DFT results

MACE-MPA-0 (machine-learned potential) predicts that NaBiZr2O6 (No. 225) has a VRH shear modulus G of 62.17 GPa, a VRH-averaged elastic modulus E of 165.4 GPa, an elastic tensor component C11 of 307.3 GPa, an elastic tensor component C12 of 89.47 GPa, an elastic tensor component C44 of 41.92 GPa and a Poisson's ratio (Voigt–Reuss–Hill average) of 0.330.
MACE-MPA-0 (machine-learned potential) predicts that LuIn2N3 (Immm) has a VRH shear modulus G of 100.4 GPa, a VRH-averaged elastic modulus E of 250.9 GPa, a Poisson's ratio (Voigt–Reuss–Hill average) of 0.250, a longitudinal sound speed in the polycrystalline material of 5.620 km/s, a transverse wave speed cT in a polycrystalline solid of 3.245 km/s and a Debye temperature from elastic constants of 456.5 K.
PET-OMat-S (machine-learned potential) gives TaW4N5 (P-6m2) a VRH shear modulus G of 134.8 GPa, a VRH-averaged elastic modulus E of 358.8 GPa, an elastic tensor component C11 of 595.9 GPa, an elastic tensor component C12 of 202.7 GPa, an elastic tensor component C13 of 261.6 GPa and an elastic tensor component C33 of 535.4 GPa.
MACE-MPA-0 (machine-learned potential) predicts that HfZrNiP (Pm) has a VRH shear modulus G of 77.12 GPa and a VRH-averaged elastic modulus E of 197.7 GPa.
r2SCAN gives wurtzite CdSe (P63mc) a VRH shear modulus G of 14.87 GPa, a VRH-averaged elastic modulus E of 40.69 GPa, an elastic tensor component C11 of 72.31 GPa, an elastic tensor component C12 of 44.02 GPa and an elastic tensor component C13 of 37.13 GPa. In the lab, CdSe (P63mc) shows a shear modulus of 15.29 GPa (polycrystal, 295 K, from pulse-echo speeds of sound), a Young's modulus of 50 GPa, a C11 of 74 GPa (hexagonal, class 6mm), a C12 of 45.2 GPa (hexagonal, single crystal, constant electric field) and a C13 of 39.4 GPa.
PET-MAD-S 1.6 (machine-learned potential) gives Al3As2Sb (No. 156) (on the lattice of Al3P2Sb) a VRH shear modulus G of 34.50 GPa, a VRH-averaged elastic modulus E of 90.72 GPa, an elastic tensor component C11 of 132.6 GPa, an elastic tensor component C12 of 59.10 GPa, an elastic tensor component C13 of 50.20 GPa and an elastic tensor component C33 of 151.6 GPa.
MACE-MPA-0 (machine-learned potential) predicts that FePtB (No. 8) has a VRH shear modulus G of 36.09 GPa and a VRH-averaged elastic modulus E of 102.1 GPa.
PET-MAD-S 1.6 (machine-learned potential) predicts that InAlNSb (No. 160) has a VRH shear modulus G of 25.94 GPa, a VRH-averaged elastic modulus E of 69.11 GPa, an elastic tensor component C11 of 101.2 GPa, an elastic tensor component C12 of 46.21 GPa, an elastic tensor component C13 of 46.73 GPa and an elastic tensor component C33 of 142.9 GPa.
MACE-MPA-0 (machine-learned potential) predicts that ordered In0.5Al0.5P0.5As0.5 (No. 25) (on the lattice of InGaPAs) has a VRH shear modulus G of 30.86 GPa and a VRH-averaged elastic modulus E of 80.45 GPa.
MACE-MPA-0 (machine-learned potential) predicts that GaAlBN3 (No. 156) has a VRH shear modulus G of 90.65 GPa, a VRH-averaged elastic modulus E of 238.4 GPa, an elastic tensor component C11 of 325.4 GPa, an elastic tensor component C12 of 199.9 GPa, an elastic tensor component C13 of 101.3 GPa and an elastic tensor component C33 of 483.5 GPa.
PET-OMat-S (machine-learned potential) gives ordered CoNiGe0.5Si1.5 (No. 6) a VRH shear modulus G of 72.40 GPa and a VRH-averaged elastic modulus E of 190.1 GPa.
MACE-MPA-0 (machine-learned potential) gives ordered Hf0.8Ti0.2C (No. 71) a VRH shear modulus G of 196.6 GPa, a VRH-averaged elastic modulus E of 474.5 GPa, a Poisson's ratio (Voigt–Reuss–Hill average) of 0.207, a longitudinal sound speed in the polycrystalline material of 6.893 km/s, a transverse wave speed cT in a polycrystalline solid of 4.191 km/s and a Debye temperature from elastic constants of 598.9 K.
SevenNet-l3i5 (machine-learned potential) gives WFe2B3 (Cmcm) a VRH shear modulus G of 86.57 GPa, a VRH-averaged elastic modulus E of 232.7 GPa and a total energy with respect to the Amm2-ordered phase of 0.813 meV per atom.
rVV10 gives ordered In0.25Ga0.75Se (No. 156) a VRH shear modulus G of 16.77 GPa, a VRH-averaged elastic modulus E of 42.45 GPa, an elastic tensor component C11 of 77.00 GPa, an elastic tensor component C12 of 22.99 GPa, an elastic tensor component C13 of 13.65 GPa and an elastic tensor component C33 of 37.02 GPa.
MACE-MPA-0 (machine-learned potential) predicts that ordered Ta0.5Nb0.5P (No. 25) has a VRH shear modulus G of 111.7 GPa, a VRH-averaged elastic modulus E of 280.2 GPa, a Poisson's ratio (Voigt–Reuss–Hill average) of 0.255, a longitudinal sound speed in the polycrystalline material of 6.141 km/s, a transverse wave speed cT in a polycrystalline solid of 3.523 km/s and a Debye temperature from elastic constants of 467.4 K.
SevenNet-l3i5+D3(BJ) (machine-learned potential) gives NaSbSe2 (No. 166) a VRH shear modulus G of 20.07 GPa, a VRH-averaged elastic modulus E of 51.79 GPa, an elastic tensor component C11 of 73.99 GPa, an elastic tensor component C12 of 28.06 GPa, an elastic tensor component C13 of 28.22 GPa and an elastic tensor component C33 of 56.28 GPa.